crystal	space group	system	theory	remark	result	observed
Sn4SSeTe2	Pm	-	LDA	doubtful	electron effective mass m* 0.11 m_e	-
C11b WSi$_2$	-	-2.4% [110] uniaxial strain	PET-OMAD-S (machine-learned potential)	-	total energy per atom referenced to zero strain 10.64 meV atom⁻¹; stress along the uniaxial loading direction (positive for tension) -10.84 GPa	-
InSbS$_3$	-	sheet	MACE-MPA-0 (machine-learned potential)	without LO-TO splitting	top zone-centre optical mode 329 cm⁻¹	-
Al2O3	R3m	-	PBEsol	without LO-TO splitting	top zone-centre optical mode 848 cm⁻¹	Al2O3 (corundum, R-3c): highest zone-centre phonon = 751 cm⁻¹ (ceramic, Raman backscattering)
B2 ScCu	Pm-3m	-	PBE	-	volumetric mass density 5.191 g/cm3; mean nearest-neighbor separation 2.825 Å; cell parameter a 3.262 Å; average distance from the Cu site to its 8 nearest neighbors 2.825 Å	a = 3.257 Å (experimental lattice constant quoted from earlier work)
PbSSe$_4$	Pmn2$_1$, #31	-	rev-vdW-DF2	-	volumetric mass density 5.869 g/cm3; mean nearest-neighbor separation 2.401 Å; cell parameter a 6.970 Å; unit cell dimension b 6.107 Å; lattice parameter c 7.380 Å; average distance from the Pb site to its 5 nearest neighbors 3.150 Å	-
Hf3GeO8	Pmm2	at 12 GPa	PBEsol	-	electron effective mass m* 0.46 m_e	-
PtNiGe$_2$	Pmn2$_1$, #31	-	PBE	-	ΔE$_f$ -0.32 eV per atom	-
HfZrVN$_3$	P3m1, #156	-	SCAN	doubtful	density of states within about 0.2 eV of the Fermi energy 0.482 states/eV per atom	-
GeSi3O8	C2	+1% biaxial strain in the (001) plane	PBEsol	-	electron effective mass m* 0.60 m_e	-
NiAs-type MoN	-	-	PBE	-	density of states within about 0.2 eV of the Fermi energy 0.464 states/eV per atom; mean Fermi speed 6.988 10⁵ m/s	-
brookite TiO$_2$	Pbca, #61	+3% (100) biaxial strain, out-of-plane dimension fixed	GFN1-xTB (tight binding)	-	lowest zone-centre optic mode frequency (negative when imaginary) 73.19 cm⁻¹	-